- tellurium trioxide (TeO3) (space group P6/mmm), spin-restricted: r2SCAN meta-GGA calculated E_g 0.00 eV [expt.: TeO3 (VF3-type rhombohedral (phase I, beta-TeO3), R-3c): band gap 3.25 eV (powder)]
- Mo3O5 (space group Pnma), spin-restricted: r2SCAN meta-GGA calculated density 6.14 g cm⁻³, E_coh 5.76 eV per atom
- Mn3TiN3 (space group P2/m): r2SCAN meta-GGA formation enthalpy -0.91 eV per atom
- YFe3Co2 (space group P6/mmm): r2SCAN meta-GGA bulk modulus B 137 GPa
- Mg3SiPN5 (space group P6_3mc): r²SCAN+rVV10 calculated density 2.55 g cm⁻³, signed distance to the hull of all other phases (positive above) 278 meV/atom, E_coh 4.78 eV per atom
- ScCrTaO7 (space group C2/c): r²SCAN+rVV10 net magnetic moment μ 0.00 μB per atom
- ScSBr (space group Pmmn): r²SCAN+rVV10 average volume per atom 25.3 Å^3/atom
- Sc2Zr (space group P6_3/mmc): r2SCAN meta-GGA calculated E_g 0.00 eV
- Hf6O12(O2) (space group P-1): r²SCAN+rVV10 formation enthalpy -3.44 eV per atom
- NaPbTe (space group P-3m1): optB86b-vdW net magnetic moment μ 0.00 μB per atom
- CoGaSb2 (space group P2_1): r²SCAN+rVV10 net magnetic moment μ 0.00 μB per atom
- ThSiO4 (space group I41/amd): PBE0 calculated E_g 7.74 eV
- Zr6MnRu3Al2O2 (space group P4mm): PBEsol+DMFT at 600 K with a fixed double counting magnetic-ion share of the DMFT DOS at the gap edge where that share is smaller (0 if gapless or if a wide band sets the gap) 0.00 %
- Sc3In3N2O2F20 (space group P1): DD-RSH-CAM with spin-orbit coupling calculated energy by which the lowest direct gap exceeds the band gap with the DD-RSH-CAM functional 0.06 eV
- Mg5CrAs4 (space group P-3m1): r²SCAN+rVV10 calculated density 3.81 g cm⁻³, signed distance to the hull of all other phases (positive above) 71 meV/atom, E_coh 3.14 eV per atom, electronic DOS g(E_F) 0.14 per eV per atom
- MoSbO5 (space group P21/c): r²SCAN+rVV10 calculated density 6.20 g cm⁻³, signed distance to the hull of all other phases (positive above) 82 meV/atom, E_coh 5.08 eV per atom, electronic DOS g(E_F) 0.17 per eV per atom
- ScRuMoO6 (space group P2_1/c): r2SCAN meta-GGA formation enthalpy -2.26 eV per atom
- KCrSb (space group P4/nmm): HSE06 hybrid DFT calculated E_g 0.00 eV
- L12 scandium trialuminide: r2SCAN meta-GGA formation enthalpy -0.48 eV per atom [expt.: formation enthalpy -174 kJ/mol (L12 ordered cubic, 300 K)]
- AlGe3MoN5 (space group P1): r2SCAN meta-GGA formation enthalpy -0.50 eV per atom
- BaAcGe3 (space group Fmmm): HSE06 hybrid DFT net magnetic moment μ 0.00 μB per atom
- La2Fe2GaGe3 (space group P1): r2SCAN meta-GGA average volume per atom 20.2 Å^3/atom
- CuHg3AlO5 (space group Pc): r²SCAN+rVV10 largest local moment 0.59 Bohr magnetons, saturation magnetization 0.00 T, E(lowest non-FM order) − E(FM) -27 meV per magnetic atom
- MgNb (space group C2/m): r2SCAN meta-GGA net magnetic moment μ 0.00 μB per atom
- Sr2MgAlN3 (space group C2/c): r2SCAN meta-GGA calculated density 4.22 g cm⁻³, signed distance to the hull of all other phases (positive above) 97 meV/atom, E_coh 4.32 eV per atom
- GaSn2Sb (space group R3m): r²SCAN+rVV10 G-modulus 28 GPa, E 70 GPa
- LiBeGe14Bi(110) surface (space group F-43m): r2SCAN meta-GGA specific surface energy 0.95 J/m2
- Fe6ScGa2Ir3O18 (space group P-31m): HSE06 hybrid DFT calculated minimum direct band gap 1.20 eV
- rocksalt barium selenide (space group Fm-3m): r2SCAN meta-GGA calculated density 4.89 g cm⁻³, signed distance to the hull of all other phases (positive above) -338 meV/atom, E_coh 4.67 eV per atom [expt.: density 5.02 g/cm³ (cubic, 298 K), cohesive energy 191 kcal/mol (298 K)]
- Co5AsO8 (space group C2/m): r²SCAN+U largest local moment 2.88 Bohr magnetons, saturation magnetization 0.00 T
- LiZn2InTe4 (space group I-4), light: lamp, lifetime: 1, gap: HSE06, bands: semilocal: AMSET (on r²SCAN's bands) electron mobility (μ_e) of the cell's absorber 341.8 cm2/V·s, hole drift mobility in the PV cell 48.7 cm2/V·s
- Ru7C (space group R-3m), spin-restricted: r2SCAN meta-GGA calculated density 11.85 g cm⁻³, E_coh 6.39 eV per atom, electronic DOS g(E_F) 0.659 per eV per atom